{"formula": "orthorhombic BaMg5Ga2", "sg": "Immm", "xc": "DFT (PBEsol)", "lowest optical phonon at the zone centre (negative if imaginary) [cm⁻¹]": 72.98}
{"formula": "trigonal Ir3Si2", "sg": "P-3m1", "xc": "hybrid DFT (HSE06)", "density of states within about 0.2 eV of the Fermi level [states/eV per atom]": 0.169}
{"formula": "monoclinic MgAg8In2", "sg": "C2/m", "xc": "DFT (LDA)", "density of states within about 0.4 eV of the Fermi level [states/eV per atom]": 0.277}
{"formula": "trigonal Y3Sb2Se", "sg": "P-3m1", "case": "P_Se, 1/4 substitution", "xc": "DFT (PBEsol)", "substitution energy [eV]": 0.28}
{"formula": "hexagonal Mg3Y3Rh2Zn", "sg": "P-62m", "xc": "DFT (PBEsol)", "remark": "without LO-TO splitting", "highest zone-center phonon frequency [cm-1]": 277}
{"formula": "tetragonal Ir3Si", "sg": "I4/mcm", "case": "Ga_Ir (13-fold site), 1/24 substitution", "xc": "BEEF-vdW", "density of states within about 0.4 eV of the Fermi level [states/eV per atom]": 0.583}
{"formula": "orthorhombic Zr3Co4Ge2Si2", "sg": "Immm", "case": "Co_Ge[0], 33 atoms per supercell", "xc": "DFT (r2SCAN)", "mean outward shift of the defect site's first shell of neighbours [Å]": -0.068, "largest shift of a host atom [Å]": 0.141}
{"formula": "tetragonal Cu5Al11", "sg": "P4mm", "case": "Pt_Cu (site 2 of 5), with 10% platinum", "xc": "DFT (r2SCAN)", "lattice constant a [Å]": 3.875, "lattice constant c [Å]": 15.31, "mean distance from the doped site to its 12 nearest neighbours [Å]": 2.764, "change in volume per atom [%]": -0.016}
{"formula": "cubic MgYCu2", "sg": "Fm-3m", "case": "Sc_Y, 1/8 substitution", "xc": "BEEF-vdW", "density of states within about 0.4 eV of the Fermi level [states/eV per atom]": 0.668}
{"formula": "monoclinic SnGe3Si9C", "sg": "Cm", "xc": "DFT (r2SCAN)", "bulk modulus [GPa]": 89}
{"formula": "CuCd6InO8", "sg": "P-42m", "case": "neutral Cd vacancy (site 3 of 3), 32-atom cell", "xc": "DFT (r2SCAN)", "mean outward shift of the defect site's first shell of neighbours [Å]": 0.197, "largest shift of a host atom [Å]": 0.200}
{"formula": "tetragonal W2Cr", "sg": "I4/mmm", "case": "(110) face, film thickness 10.8 Å", "xc": "HSEsol", "calculated band gap [eV]": 0.00}
{"formula": "CdZn3Sn2O8", "sg": "R-3m", "case": "neutral Cd-on-Sn antisite, 28-atom cell, from the pure elements", "xc": "DFT (PBEsol)", "formation energy [eV]": 4.01}
{"formula": "YAu3Ga2", "sg": "C2/m", "case": "(110) surface, 8.5 Å film", "xc": "DFT (r2SCAN)", "density of states within about 0.2 eV of the Fermi level [states/eV per atom]": 0.434}
{"formula": "perovskite CdSnO3", "case": "Nb_Sn, 1/8 substitution", "xc": "hybrid DFT (HSE06)", "calculated widest gap near the Fermi level [eV]": 2.628, "calculated gap between filled and empty levels [eV]": 0.000, "observed": "undoped CdSnO3 (Pnma): optical gap 3.0 eV (at an unstated temperature)"}
{"formula": "RuRh2Ga3", "sg": "P4/mmm", "case": "neutral Ga vacancy (14-fold site), 24-atom cell, from the pure elements", "xc": "hybrid DFT (HSE06)", "remark": "doubtful: it includes the strain energy of another functional's geometry", "formation energy [eV]": 3.46}
{"formula": "orthorhombic CsGdMnSe3", "sg": "Cmcm", "case": "I_Se (next to 2 Mn), 1/18 substitution", "xc": "DFT (r2SCAN)", "remark": "not the ground state", "substitution energy [eV]": 1.56}
{"formula": "monoclinic ordered In0.125Ga0.875Sb", "sg": "Cm", "xc": "hybrid DFT (HSE06)", "calculated widest gap near the Fermi level [eV]": 0.454, "calculated gap between filled and empty levels [eV]": 0.454}
{"formula": "monoclinic Mg2AuGa2", "sg": "C2/m", "case": "Hg_Au, 1/6 substitution", "xc": "TM", "density of states within about 0.4 eV of the Fermi level [states/eV per atom]": 0.311}
{"formula": "MgSc4AgZn2", "sg": "R-3m", "case": "(11-20) surface, 11.9 Å film", "xc": "HSEsol", "density of states within about 0.2 eV of the Fermi level [states/eV per atom]": 0.699}
{"formula": "orthorhombic HfTi2Co2Li3", "sg": "Ama2", "xc": "OFR2", "remark": "doubtful: it includes the strain energy of another functional's geometry", "formation energy [eV/atom]": 0.00}
{"formula": "monoclinic Co2PtNi6", "sg": "C2/m", "xc": "DFT (r2SCAN)", "density of states within about 0.4 eV of the Fermi level [states/eV per atom]": 1.025, "spin polarisation near the Fermi level [%]": -73.05, "largest spin moment on one atom [μB]": 1.940}
{"formula": "cubic perovskite BaMoO3", "case": "Na_Ba, with 12.5% sodium", "xc": "DFT (PBEsol)", "density of states within about 0.4 eV of the Fermi level [states/eV per atom]": 0.349}
{"formula": "orthorhombic Sr2BN2F", "sg": "Pnma", "case": "As_N (6-fold site), 1/16 substitution", "xc": "hybrid DFT (HSE06)", "calculated widest gap near the Fermi level [eV]": 3.389, "calculated gap between filled and empty levels [eV]": 3.389}